Computed values

Calculations on CuSnF₆ (R-3) (+2% uniaxial strain along [0001]) with DFT (PBEsol) yield a magnetization M of 0.12 Bohr magnetons per atom.
Calculations on MnHg₂Sn₂ (Fmmm) with DFT (PBE) yield a magnetization M of 0.18 Bohr magnetons per atom.
Calculations on Li₄Nb₃V₅O₁₆ (Cm) with PBE+U yield a magnetization M of 0.09 Bohr magnetons per atom.
With r2SCAN meta-GGA, we obtain for CsNiBO3 (P212121) a magnetization M of 0.00 Bohr magnetons per atom.
With rVV10, we obtain for VAsCl (Amm2) (-3% biaxial strain in the (100) plane) a magnetization M of 0.02 Bohr magnetons per atom.
Calculations on TaNbMo₂Co₁₂ (P-6m2) with DFT (PBE) yield a magnetization M of 0.25 Bohr magnetons per atom.
Calculations on NiN₆H₁₂O₄ (C2/m) (+1.2% uniaxial strain along [010]) with rev-vdW-DF2 yield a magnetization M of 0.09 Bohr magnetons per atom.
With optB88-vdW, we obtain for Mn₃Ni₃AsP₂ (P-62m) (remark: not the ground state) a magnetization M of 0.82 Bohr magnetons per atom.
Calculations on K₂Ni₃Se₄O₁₂ (C2/m) with r2SCAN meta-GGA yield a magnetization M of 0.10 Bohr magnetons per atom.
With DFT (PBEsol), we obtain for GdNi₂B₂C (gadolinium nickel borocarbide) (I4/mmm) a magnetization M of 1.17 Bohr magnetons per atom. Experimentally, it has a saturation moment per atom of 1.2 μB (single crystal, in a saturating field, 1.5 K, extraction magnetometry).
With DFT (PBE), we obtain for MnCoFe₆ (R-3m) a magnetization M of 2.06 Bohr magnetons per atom.
With DFT (PBEsol), we obtain for MnCoNiGe (F-43m) a magnetization M of 1.12 Bohr magnetons per atom. When MnCoNiGe (alloy, Fm-3m) is measured, the saturation moment per atom is 1.025 μB (5 K, magnetisation isotherm to 50 kOe).
With SCAN, we obtain for inverse Heusler Mn₂CoGe (remark: doubtful) a magnetization M of 0.75 Bohr magnetons per atom. In the lab, Mn2CoGe (F-43m) shows a saturation moment per atom of 0.7475 μB (polycrystal, 5 K, SQUID).
With DFT (PBE), we obtain for α-ferrous sulfate (+2.4% uniaxial strain along [100], other dimensions held) a magnetization M of 0.67 Bohr magnetons per atom.
Calculations on body-centered cubic nickel with WC yield a magnetization M of 0.57 Bohr magnetons per atom. Experiment gives Ni (bcc, Im-3m) a saturation moment per atom of 0.52 μB (film, grown on GaAs(100), thickness up to 3.5 nm).
With DFT (PBEsol), we obtain for NaNiO₂ (sodium nickel oxide) (Cmcm) (spins alternating (010) planes) a magnetization M of 0.00 Bohr magnetons per atom.
Calculations on double perovskite Ba₂NiMoO₆ with PBE+U yield a magnetization M of 0.20 Bohr magnetons per atom.
Calculations on WTi2ReS8 (P3m1) with rev-vdW-DF2 yield a magnetization M of 0.04 Bohr magnetons per atom.
With DFT (PBE), we obtain for LuV₄Sn₂ (Pnnm) a magnetization M of 0.30 Bohr magnetons per atom.
Calculations on Sr2VPtO6 (P4/mmm) with DFT-LDA yield a magnetization M of 0.00 Bohr magnetons per atom.
Calculations on CdMnTe₂ (P-3m1) with r2SCAN meta-GGA (remark: not the ground state) yield a magnetization M of 1.25 Bohr magnetons per atom.
Calculations on NiTa2O6 (P42/mnm) with DFT (PBEsol) yield a magnetization M of 0.22 Bohr magnetons per atom.
With DFT (PBE), we obtain for cubic Laves phase TaCo₂ a magnetization M of 0.22 Bohr magnetons per atom.
Calculations on MnZnSnO4 (Pnma) with r2SCAN meta-GGA yield a magnetization M of 0.00 Bohr magnetons per atom.